Benchmark for LaRhSn (P-62m)

Electron-phonon coupling. Experiment gives 0.57 (single crystal, by McMillan's formula, McMillan formula with mu* = 0.15). Calculations give 0.71 with PBEsol + SOC, 0.99 with r2SCAN meta-GGA and 0.94 with Eliashberg theory (on r2SCAN's linear response, with PBEsol's spin-orbit correction).

Lattice constant c. Experiment gives 4.217 Å (ZrNiAl type, X-ray powder diffraction) and 4.222 Å (powder X-ray diffraction). Calculations give 4.211 Å with DFT (PBEsol) and 4.231 Å with r2SCAN meta-GGA.

Debye temperature. In the lab it is 241 K (hexagonal ZrNiAl-type, single crystal, calorimetric, specific heat). Calculations give 231 K with r2SCAN meta-GGA.

Band gap. Experiment gives 0 eV (ZrNiAl type, a metal, no gap). Calculations give 0.00 eV with N12, 0.00 eV with DFT-LDA, 0.00 eV with r2SCAN+rVV10, 0.00 eV with DFT (PBEsol), 0.00 eV with r2SCAN+SOC, 0.00 eV with HSE06 hybrid DFT, 0.00 eV with MS2, 0.00 eV with DFT (PBE) and 0.00 eV with r2SCAN meta-GGA.

Superconducting temperature. Measurements give 1.9 K (from the heat capacity, on a single crystal), 1.8 K (ZrNiAl type, single crystal, peak position in specific heat) and 2 K (ZrNiAl type, polycrystal, resistivity). Calculations give 7.2 K with r2SCAN meta-GGA, 7.6 K with r2SCAN, by Allen and Dynes formula, 3.5 K with PBEsol + SOC, 3.8 K with PBEsol + SOC, by Allen and Dynes formula, 7.3 K with r2SCAN, by McMillan's formula, 6.5 K with Eliashberg theory (on r2SCAN's linear response, with PBEsol's spin-orbit correction), by isotropic Eliashberg theory and 3.7 K with PBEsol + SOC, by McMillan's formula.

Lattice constant a. Experiment gives 7.479 Å (ZrNiAl type, X-ray powder diffraction). Calculations give 7.41 Å with DFT (PBEsol) and 7.522 Å with r2SCAN meta-GGA.